Computed values

Task: estimate the PET-OMat-S (machine-learned potential) result for PdNiAuZn in P4_2/mmc, No. 131 (remark: doubtful: the cells may differ in a second way, such as a distortion that only some of them made, so their differences needn't come from the stated change).
Answer: atomic volume 14.4 Å³/atom

Q: What does DFT-PBEsol give for LiBiO3 in R-3, No. 148?
A: The atomic volume is 12.4 Å³/atom.

Q: What does PET-OMAD-S (machine-learned potential) give for TlBiSe2 in R-3m, No. 166?
A: The atomic volume is 28.6 Å³/atom.

Q: What does DFT (r2SCAN) give for ThB6 in Pm-3m, No. 221 ((001) plane strained biaxially by +0.8%)?
A: The atomic volume is 10.1 Å³/atom.
As measured, unstrained ThB6 (Pm-3m) has a volume of 9.94 Å³/atom (diffraction).

Q: What does DFT-PBE give for Zr2MoRh3 in R-3m, No. 166 ((0001) plane strained biaxially by +3%)?
A: The electronic DOS in a window of about ±0.2 eV centered on the Fermi energy is 1.022 states/eV per atom, the E_strained − E_unstrained is 29.36 meV per atom and the average in-plane stress (tensile positive) is 8.785 GPa.

Task: estimate the DFT-PBE result for BaCdOSe in Pm, No. 6.
Answer: harmonic average of the effective mass of holes over crystal directions 0.356 m₀

Q: What does PBE+D3(BJ) give for Mg2Br3I in P3m1 (-1.5% uniaxial strain along [11-20])?
A: The calculated lowest direct band-gap energy E_dir is 2.955 eV.

Task: estimate the DFT (r2SCAN) result for Ru5Rh in C2/m, No. 12 ((001) plane strained biaxially by +0.8%).
Answer: electronic DOS in a window of about ±0.2 eV centered on the Fermi energy 1.041 states/eV per atom, E_strained − E_unstrained 3.759 meV per atom and average in-plane stress (tensile positive) 5.688 GPa

Q: What does DFT-PBE give for NiAl7 in C2/m, No. 12 ((001) plane strained biaxially by -2.25%) (remark: doubtful: the k-mesh, or the interpolation on it, may be too coarse)?
A: The electronic DOS in a window of about ±0.2 eV centered on the Fermi energy is 0.392 states/eV per atom.

Q: What does PET-OMat-S (machine-learned potential) give for Au2P3 in C2/m, No. 12 (+1.5% [001] uniaxial strain)?
A: The atomic volume is 19.5 Å³/atom.
When unstrained Au2P3 (C2/m) is measured, the volume is 18.77 Å³/atom (diffraction).

Q: What does DFT-PBE give for ordered GaP0.8As0.2 in R3m, No. 160 (+4.5% [0001]/[1-100] shear strain)?
A: The E_strained − E_unstrained is 5.724 meV per atom and the τ_shear is 1.882 GPa.

Task: estimate the DFT-PBE result for LaCo5Ga in P63/mmc.
Answer: unit-cell edge length a 4.855 angstrom and cell length c 19.68 angstrom

Q: What does GW (G0W0@PBE) give for α-B in R-3m (-2.4% biaxial strain in the (10-10) plane, other dimensions held)?
A: The calculated lowest direct band-gap energy E_dir is 2.143 eV.
As measured, B (amorphous) has a smallest direct gap of 1.38 eV (film, from spectral dependence of imaginary permittivity, optical constants).

Q: What does PBE+D3(BJ) give for VHfTaS6 in P3m1, No. 156 (-2% [1-100] uniaxial strain)?
A: The atomic volume is 18.5 Å³/atom.

Task: estimate the DFT (LDA) result for Cs2AgYCl6 in Fm-3m, No. 225 ((001) plane strained biaxially by -1%).
Answer: E_strained − E_unstrained 1.207 meV per atom and average in-plane stress (tensile positive) -0.711 GPa

Q: What does r2SCAN+D3(BJ) give for W2MoReS8 in P-6m2, No. 187 (pressurized to 1 GPa)?
A: The electronic DOS in a window of about ±0.4 eV centered on the Fermi energy is 0.281 states/eV per atom.